DFT results

* MnCl2·H2O [Pnma]: r²SCAN+rVV10 (remark: the magnetic order is undecided) maximum local magnetic moment 4.13 Bohr magnetons, spontaneous magnetization 0.00 T, energy gain of the FM state over the most stable alternative spin configuration -1 meV per magnetic atom
* UOs2 [P63/mmc]: r²SCAN volume per atom 17.7 Å3/atom [measured: UOs2 (Fd-3m): volume = 17.68 Å³/atom (diffraction)]
* monoclinic KMnO₂ [C2/m]: GGA-PBEsol maximum local magnetic moment 3.01 Bohr magnetons, spontaneous magnetization 0.00 T, energy gain of the FM state over the most stable alternative spin configuration -120 meV per magnetic atom
* orthorhombic MnF₄ [Cmce]: r²SCAN+rVV10 volume per atom 11.1 Å3/atom
* trigonal MnPdCl₆ [P-31c]: r²SCAN+U+rVV10 enthalpy of formation -0.95 eV/atom
* trigonal BaMg₂Br₆ [P-31m]: r²SCAN ε∞ (r2SCAN) 3.09
* HoVRu4Ge2 [I41/amd], no spin: GGA-PBE volume per atom 14.9 Å3/atom
* TlPbCr3Se6 [C2]: r²SCAN fit to orders, mean field mean-field Curie temperature from energy mapping 299 K
* trigonal BaCoIO₆ [P-31c]: r²SCAN+U ρ 5.39 g/cm^3, energy above the lowest-energy combination of other phases -56 meV atom⁻¹
* orthorhombic Pb₂InO₃Br [P222₁]: r²SCAN+rVV10 calculated direct gap Eg^dir 2.11 eV
* orthorhombic K₂NiO₂ [Immm]: HSE calculated band-gap energy 3.82 eV
* CuScTeSe3 [P21]: the learned potential PET-MAD, at its own relaxed structure and not DFT's MLIP-relaxed volume 23.70 Å3/atom, MLIP formation energy of the MLIP-relaxed structure -0.704 eV/atom, energy above hull (E_hull) from relaxation with only a machine learning interatomic potential 189 meV atom⁻¹
* LiMn3CrO8 [R3m], transition: Curie: r²SCAN magnetic disordering energy -1 meV per spin, proportion of spin magnitude preserved under magnetic disorder 98 %, pressure difference Δp (magnetically disordered minus ordered) -0.7 GPa
* tetragonal Na₄Au₂O [I4/mmm]: r²SCAN net spin moment 0.00 Bohr magnetons per atom
* cubic K₂CuCrF₆ [Fm-3m]: r²SCAN+U net spin moment 0.00 Bohr magnetons per atom
* orthorhombic Pd₃Pb₂Te [Cmcm]: r²SCAN volume per atom 21.9 Å3/atom
* rhombohedral KFeF₄ [R-3m]: r²SCAN net spin moment 0.28 Bohr magnetons per atom
* trigonal CrAsTe₃ [P3m1]: r²SCAN+rVV10 ρ 6.27 g/cm^3, energy above the lowest-energy combination of other phases 23 meV atom⁻¹, energy of cohesion 3.07 eV/atom
* monoclinic AgCoF₈ [C2/m]: r²SCAN+U calculated band-gap energy 0.14 eV
* monoclinic ThNi₂B₂ [C2/c], nonmagnetic calculation: r²SCAN volume per atom 12.8 Å3/atom
* rhombohedral NaLuO₂ [R-3m]: r²SCAN ρ 7.28 g/cm^3, energy above the lowest-energy combination of other phases -141 meV atom⁻¹, energy of cohesion 5.81 eV/atom
* cubic Ca₃GdSb₃ [P2₁3]: r²SCAN volume per atom 30.0 Å3/atom
* EuB4O7 [C2]: r²SCAN volume per atom 8.5 Å3/atom [measured: EuB4O7 (Pmn21): volume = 8.41 Å³/atom (diffraction)]
* K2MgSi2O6 [I-42m]: r²SCAN volume per atom 14.5 Å3/atom
* monoclinic In₂Te₃ [Cc]: HSE calculated direct gap Eg^dir 1.21 eV [measured: In2Te3 (F-43m): smallest direct gap = 1.14 eV (298 K)]
* pyrite-type PtO₂, element: O: r²SCAN Vzz(O) -21.37 10²¹ V/m², asymmetry parameter of the electric field gradient at the oxygen site 0.00, oxygen-17 nuclear quadrupole coupling constant (NQCC) 13.23 MHz, highest ¹⁷O NQR frequency 3.97 MHz
* hexagonal Be₅BCN₃ [P-6m2]: HSE volume per atom 6.8 Å3/atom
* rhombohedral Zn₂AlCr₃O₈ [R-3m]: r²SCAN ρ 5.21 g/cm^3, energy above the lowest-energy combination of other phases 2 meV atom⁻¹, energy of cohesion 5.27 eV/atom
* monoclinic AcCoO₃ [C2/c]: r²SCAN+U volume per atom 12.0 Å3/atom
* triclinic FeB₂O₄ [P-1], element: Fe: r²SCAN+U+V (U and V by linear response) highest r2SCAN+U+V on-site magnetic moment 3.52 Bohr magnetons
* monoclinic Li₄Mn₄NiAs₄ [Cm]: r²SCAN calculated direct gap Eg^dir 0.20 eV
* orthorhombic Dy₂WOsB₄ [Pmn2₁]: GGA-PBE ρ 12.03 g/cm^3, energy above the lowest-energy combination of other phases 44 meV atom⁻¹, total DOS at the Fermi energy 0.20 per eV per atom